| formula | space group | case | theory | result | experiment |
|---|---|---|---|---|---|
| rhombohedral LaNi3 | R-3m | biaxially strained by -1% in the (0001) plane | PBEsol | volume 14.5 Å³ per atom | unstrained LaNi3 (R-3m): volume = 15.56 Å³/atom (diffraction) |
| WSSe | R3m | +1.5% biaxial strain in the (0001) plane | SevenNet-l3i5+D3(BJ) (machine-learned potential) | lowest optical phonon at the zone centre (negative if imaginary) 161.4 cm⁻¹ | - |
| hexagonal ReB2 | - | - | PET-OMat-S (machine-learned potential) | lowest optical phonon at the zone centre (negative if imaginary) 150.6 cm⁻¹ | - |
| MnP-type FeP | Pnma | +2% biaxial strain in the (010) plane | vdW-DF-C09 | largest spin moment on one atom 0.586 μB | unstrained FeP (MnP type, Pnma): ordered moment = 0.41 μB (for Fe, double-helix order) |
| orthorhombic CsO3Cl | Pmn21 | biaxially strained by +1.5% in the (100) plane | HSE06@PBE | calculated smallest direct gap 7.008 eV | - |
| tetragonal BaCaTi2O6 | P4/mmm | - | PBEsol | formation energy -3.21 eV per atom | - |
| rock-salt InTe | - | under 4 GPa pressure | r2SCAN+D3(BJ) | calculated band gap 0.00 eV | InTe (I4/mcm) at ambient pressure: band gap = 0.22 eV (polycrystal, optical absorption) |
| monoclinic Sr2HfMoN4 | C2/m | - | SevenNet-l3i5 (machine-learned potential) | volume 13.8 Å³ per atom | - |